Calculated properties

Q: What does TM give for LiAlSe2 in #122?
A: The calculated smallest direct gap is 3.052 eV.
Measurements on LiAlSe2 (Pna21) find a band gap of 3.6 eV (powder, optical band gap).

Task: estimate the sX-LDA result for α-cristobalite SiO2 (shear strain of +2.25% between the [001] and [100] directions).
Answer: calculated smallest direct gap 7.075 eV and hole mass (harmonic mean over directions) 1.865 m_e
Measurements on unstrained SiO2 (P42/mnm) find an optical gap of 8.75 eV (single crystal, 290 K, optical absorption threshold).

Q: What does DD-PBE0 give for PbFBr in C2/m?
A: The calculated smallest direct gap is 4.887 eV.

Q: What does HSE06+D3 give for SbS2 in C2/m?
A: The calculated smallest direct gap is 2.051 eV.

Task: estimate the evGW0@r2SCAN result for Ga2O3 in Cmcm (on the lattice of Al2O3).
Answer: calculated smallest direct gap 5.361 eV
As measured, unstrained Ga2O3 (β, C2/m) has a smallest direct gap of 4.9 eV (ARPES).

Q: What does B1WC give for C12H18Cd2Cl4N6Se2 in #2?
A: The calculated smallest direct gap is 3.780 eV.

Task: estimate the r2SCAN+D3(BJ) result for C3H3ClN2O3 in #11.
Answer: calculated smallest direct gap 3.384 eV

Q: What does DSH give for ZnGa2SnO6 in R3 (+3% uniaxial strain along [11-20], other dimensions held)?
A: The calculated smallest direct gap is 4.495 eV.

Q: What does r2SCAN+D3(BJ) give for HfSe2 in #62?
A: The calculated smallest direct gap is 0.517 eV.
Measurements on HfSe2 (1T, P-3m1) find a smallest direct gap of 2.02 eV (reflectivity).

Task: estimate the r2SCANh result for Ca8Sn3GeP8 in #1.
Answer: calculated smallest direct gap 1.423 eV

Q: What does hybrid DFT (HSE06) give for Cu2HgTiS4 in #121 (uniaxially strained by +2.25% along [100])?
A: The calculated smallest direct gap is 1.465 eV, the hole mass (harmonic mean over directions) is 0.790 m_e, the energy relative to the unstrained cell is 1.068 meV/atom and the uniaxial stress, positive in tension is 0.893 GPa.

Q: What does HSE06+D3(BJ) give for C2H6Hg2O6S2 in C2/c (at 6 GPa)?
A: The calculated smallest direct gap is 4.158 eV and the hole mass (harmonic mean over directions) is 1.627 m_e.

Task: estimate the HSE06+D3(BJ) result for anorpiment (As2S3).
Answer: calculated smallest direct gap 2.924 eV, hole mass (harmonic mean over directions) 1.263 m_e and median energy of the optical transitions 6.103 eV
When As2S3 (phase not stated) is measured, the smallest direct gap is 2.8 eV (single crystal, absorption).

Task: estimate the SCAN result for BaGa2Se4 in #66 (ε_biax = +2.25% in the (010) plane).
Answer: calculated smallest direct gap 2.394 eV

Task: estimate the hybrid DFT (HSE06) result for wurtz-stannite Cu2ZnGeSe4 (in the unit cell of Cu2ZnSiSe4).
Answer: calculated smallest direct gap 1.079 eV and median energy of the optical transitions 5.315 eV
Measurements on unstrained Cu2ZnGeSe4 (I-4) find a band gap of 1.38 eV (powder, diffuse reflectance).

Task: estimate the hybrid DFT (HSE06) result for HgBe4SSe4 in #160.
Answer: calculated smallest direct gap 1.570 eV